Calculated properties

HfSiC2 in P63mc by LDA => calculated E_gap 0.97 eV
A-La2O3 by PBE0 => calculated E_gap 6.10 eV; vs measured: band gap = 6.0 eV (approximate)
SnF2 in P42/mnm by HSE06@PBE => calculated E_gap 3.65 eV
cubic BaTiO3, biaxial ε_∥ = +1.6%, (001) plane by HSE06 => calculated E_gap 2.97 eV; vs measured: unstrained BaTiO3 (Pm-3m): band gap = 3.41 eV (thermal gap from high-temperature equilibrium conductivity (above 600 C), conductivity minimum vs PO2)
3C-SiC by HSE06@PBE => calculated E_gap 2.26 eV; vs measured: band gap = 2.3 eV (β (cubic, 3C))
ordered W0.75Mo0.25O3 in Pmm2, -4.5% biaxial strain in (001), no Poisson relaxation by HSE06@PBE => calculated E_gap 1.98 eV
V4CN3 in Pm-3m, -3.6% uniaxial deformation along [001], cell otherwise fixed by r2SCAN => calculated E_gap 0.00 eV
GeZn2O3 in P3m1 by HSE06@PBE => calculated E_gap 1.61 eV
o-HfO2 in Pca21, +1% uniaxial deformation along [100] by PBE => calculated E_gap 4.38 eV; vs measured: unstrained HfO2 (phase not stated): band gap = 5.6 eV
HfZrTi2O8 in P2, +1.5% uniaxial deformation along [010] by PBEsol => calculated E_gap 3.14 eV
beta-quartz GeO2 in P6222 by revPBE => calculated E_gap 3.03 eV; vs measured: GeO2 (rutile, P42/mnm): band gap = 4.68 eV (10 K, optical absorption)
SnGeS3Se in P1, biaxial ε_∥ = -1.5%, (001) plane by HSE06@PBE => calculated E_gap 2.85 eV
Cs2AgCuO2 in C2/m by HSE06 => calculated E_gap 2.35 eV
InAlS3 in P63/mmc, +1% uniaxial deformation along [11-20], cell otherwise fixed by LDA => calculated E_gap 0.96 eV
MoVP2I2 in P-6m2 by LAK => calculated E_gap 0.00 eV
InGaO3 in R-3, +1% uniaxial strain along [1-100] by PBEsol => calculated E_gap 1.63 eV; vs measured: unstrained InGaO3 (β-Ga2O3 type, C2/m): band gap = 3.3 eV (approximate)
ordered In0.5Al0.5N in Cm, -2.25% uniaxial deformation along [010] by GLLB-SC => calculated E_gap 2.36 eV; vs measured: In0.5Al0.5N (alloy, wurtzite, P63mc): optical gap = 2.56 eV (film, sputtered on sapphire, degenerate n-type 10^20-10^21 cm-3, Burstein-Moss shifted)
Sn3S5Se in P3m1, -3% uniaxial deformation along [0001] by HSE06@PBE => calculated E_gap 1.52 eV
tetragonal BiOCl in P4/nmm, -2% uniaxial strain along [001] by HSE06@PBE => calculated E_gap 3.63 eV; vs measured: unstrained BiOCl (P4/nmm): band gap = 3.2 eV (approximate value)
rutile MgF2 in P42/mnm, under 5 GPa by GW (G0W0 from PBEsol) => calculated E_gap 11.79 eV; vs measured: MgF2 (P42/mnm) at ambient pressure: band gap = 12.2 eV
NaLiO8Cl2 in Amm2 by HSE03 => calculated E_gap 7.07 eV
TiTaN2 in P4/mmm by WC => calculated E_gap 0.00 eV
AlN, 2D sheet by PBE0@PBE => calculated E_gap 4.81 eV
ilmenite-type MgGeO3 in R-3, at 3 GPa by PBEsol+D3(BJ) => calculated E_gap 4.08 eV; vs measured: MgGeO3 (Pbca) at ambient pressure: optical gap = 5.68 eV (polycrystal, 295 K, diffuse reflectance)